DFT results

compound & symmetry & system & theory & remark & result & observed \\
\hline
BaCO3 & C2/m & (100) surface, 13.5 Å film & GGA-PBE & - & electron affinity (EA) 1.4 eV & - \\
rutile TiO2 & P42/mnm & - & SevenNet-0 (machine-learned potential) & - & volume 11 Å3/atom & volume = 10.40 Å³/atom (diffraction) \\
orthorhombic ordered ZrSn$_{0.5}$Ge$_{0.5}$O$_{4}$ & Immm & - & SCAN & doubtful: it includes the strain energy of another functional's geometry & ΔH$_{f}$ -2.8 eV per atom & - \\
IrInBi & F-43m & (110) surface, 11.4 Å film & DFT-LDA & - & nearest-neighbor distance averaged over all atoms 2.727 angstrom; slab thickness between the outermost nuclei 9.417 angstrom; smallest interatomic separation 2.636 angstrom & - \\
orthorhombic SnSi$_{11}$ & Pmm2 & - & GFN1-xTB (tight binding) & doubtful: the gap is so narrow that the bands may be crossed or inverted & calculated energy gap 0.1 eV & - \\
orthorhombic ordered Si$_{0.5}$Sn$_{0.5}$ & Ama2 & (100) surface plane, 6.3 Å thick hydrogen-passivated film & r2SCAN+rVV10 & - & calculated direct band gap 1.546 eV & - \\
trigonal ScGe$_{2}$SbTe$_{5}$ & P3m1 & neutral $\mathrm{V_{Te}}$ center (next to 3 Sb), 36-atom supercell, referenced to the pure elements & r2SCAN+rVV10 & doubtful: it includes the strain energy of another functional's geometry & defect formation energy 2.1 eV & - \\
BeCl2 & P-3m1 & sheet, 2 layers & r2SCAN+D3(BJ) & - & electron affinity (EA) 1.4 eV & - \\
fct CoPt & - & (110) surface plane, 7.5-Å-thick slab & GGA-PBEsol & - & nearest-neighbor distance averaged over all atoms 2.539 angstrom; slab thickness between the outermost nuclei 5.613 angstrom; smallest interatomic separation 2.521 angstrom & - \\
trigonal tellurium & - & - & HSE & - & calculated energy gap between occupied and unoccupied states 0.079 eV & - \\
rhombohedral IGZO & R3m & - & r²SCAN & - & calculated energy gap 1.8 eV & InGaZnO4 (R-3m): band gap = 3.27 eV (powder, optical gap) \\
tetragonal ordered MgS$_{0.5}$Se$_{0.5}$ & P4/mmm & (110) surface plane, 5.3-Å-thick slab & r²SCAN & - & nearest-neighbor distance averaged over all atoms 2.575 angstrom; slab thickness between the outermost nuclei 3.119 angstrom; smallest interatomic separation 2.475 angstrom & - \\
Bi2O2Se & I4/mmm & neutral O vacancy, 25-atom cell & GGA-PBE & - & average nearest-neighbor outward relaxation at the defect site -0.049 angstrom; maximum host-atom displacement Δr$_{max}$ 0.263 angstrom & - \\
matlockite-type SrFI & - & ultrathin sheet, 2L & PBE+D3 & - & electron affinity (EA) 2.2 eV & - \\
monoclinic Rh$_{3}$Te$_{4}$ & C2/m & (001) surface plane, 11.8-Å-thick slab & GGA-PBEsol & - & nearest-neighbor distance averaged over all atoms 2.596 angstrom; slab thickness between the outermost nuclei 10.99 angstrom; smallest interatomic separation 2.564 angstrom & - \\
orthorhombic CsRbSiBrI$_{5}$ & Imm2 & (010) surface plane, 15.9-Å-thick slab & GGA-PBEsol & - & nearest-neighbor distance averaged over all atoms 2.865 angstrom; slab thickness between the outermost nuclei 15.54 angstrom; smallest interatomic separation 2.408 angstrom & - \\